DFT results

When MoN3Ta2 [#155] (+2% uniaxial strain along [0001], other dimensions held) is calculated with HSE, the computed electronic band gap is 0.00 eV.
We ran HSEsol on Ag3As11 [#8] and found that its computed electronic band gap is 0.79 eV.
We ran DD-RSH-CAM on GeO8Si2Sn [#35] and found that its computed electronic band gap is 5.98 eV.
We ran r2SCAN0 on K2LiInBr2Cl4 [P1] and found that its computed electronic band gap is 5.60 eV.
When In2Te2Zn3 [#166] (on the lattice of Ni3In2Te2) is calculated with HSE, the computed electronic band gap is 0.00 eV.
When AsAuCa [#63] is calculated with PBEsol+D3(BJ), the computed electronic band gap is 0.00 eV.
When ScNi2P2 [P-3m1] is calculated with vdW-DF-C09, the computed electronic band gap is 0.00 eV.
We ran PBEsol+DMFT on Ir3P4RhS4 [#146] and found that its computed electronic band gap is 2.08 eV.
We ran GGA-PBEsol on AlBiInSb [#25] (-0.8% biaxial strain in the (010) plane) and found that its computed electronic band gap is 0.00 eV.
We ran GGA-PBEsol on CsI6Sb [#166] and found that its computed electronic band gap is 0.00 eV.
We ran HSE on HfO8Zn6 [#225] and found that its computed electronic band gap is 2.94 eV.
We ran HSE on cubic antiperovskite Mg3NSb (at 15 GPa) and found that its computed electronic band gap is 1.52 eV. In the lab, Mg3NSb (Pm-3m) shows a smallest direct gap of 1.3 eV (film, 295 K, optical absorption onset).
When AgNbZr2 [#123] is calculated with GGA-PBEsol, the computed electronic band gap is 0.00 eV.
When AlN [#136] (+1% biaxial strain in the (110) plane) is calculated with B3PW91, the computed electronic band gap is 5.46 eV. In the lab, unstrained AlN (2H, P63mc) shows a band gap of 6.2 eV (direct).
When Ti2Mo2S5Te3 [P3m1] (+1.5% uniaxial strain along [1-100]) is calculated with r2SCAN+D3(BJ)-ATM, the computed electronic band gap is 0.00 eV.
When AlNb [#8] is calculated with HISS, the computed electronic band gap is 0.00 eV.
When BeCu2SiTe4 [I-4] is calculated with HSE, the computed electronic band gap is 1.35 eV.
We ran HSE06+D3(BJ) on SiTe2 [#72] (at 6 GPa) and found that its computed electronic band gap is 0.00 eV.
When V2Pt3Zn [P4/mmm] (+1.5% uniaxial strain along [001]) is calculated with DFT-LDA, the computed electronic band gap is 0.00 eV.
We ran HISS on Cl2O2Sn2Zn [#12] and found that its computed electronic band gap is 3.34 eV.
We ran HSEsol+SOC on Y2HfO5 [Cmcm] and found that its computed electronic band gap is 5.67 eV.
We ran HSE on HgS4Te2Zn5 [#146] and found that its computed electronic band gap is 1.53 eV.
When Mg6S5Se [#12] is calculated with HISS, the computed electronic band gap is 4.10 eV.
We ran HSE on Nb2Al [I4/mcm] and found that its computed electronic band gap is 0.00 eV. Measurements on Nb2Al (P42/mnm) find a band gap of 0 eV (a metal, no gap).
When BeSiP2 [I-42d] is calculated with DD-PBE0+SOC, the computed electronic band gap is 1.78 eV.
We ran rev-vdW-DF2 on Ga2O3 [Pbcn] (-1% uniaxial strain along [001]) and found that its computed electronic band gap is 2.46 eV. In the lab, unstrained Ga2O3 (beta (monoclinic), C2/m) shows a band gap of 4.7 eV (XPS O 1s energy loss).
We ran DD-RSH-CAM on chalcopyrite N2SiZn (+1.2% biaxial strain in the (001) plane) and found that its computed electronic band gap is 5.28 eV.
We ran r2SCAN+SOC on Cu2Nb2Sr [#139] (on the lattice of SrNb2Ir2) and found that its computed electronic band gap is 0.00 eV.
We ran GGA-PBEsol on Cu3Au-type GePt3 and found that its computed electronic band gap is 0.00 eV.
When SnPtS2Te2 [P2/m] (-2.4% uniaxial strain along [100]) is calculated with HSE12s, the computed electronic band gap is 0.44 eV.
We ran evGW@r2SCAN on BrClILi3 [#9] (+1.5% biaxial strain in the (100) plane, other dimensions held) and found that its computed electronic band gap is 7.57 eV.
When Sb2O5 [Fdd2] (-1% biaxial strain in the (001) plane) is calculated with HSE, the computed electronic band gap is 2.85 eV. In the lab, Sb2O5 (phase not stated) shows a band gap of 3.0 eV (anodic passive film on the metal).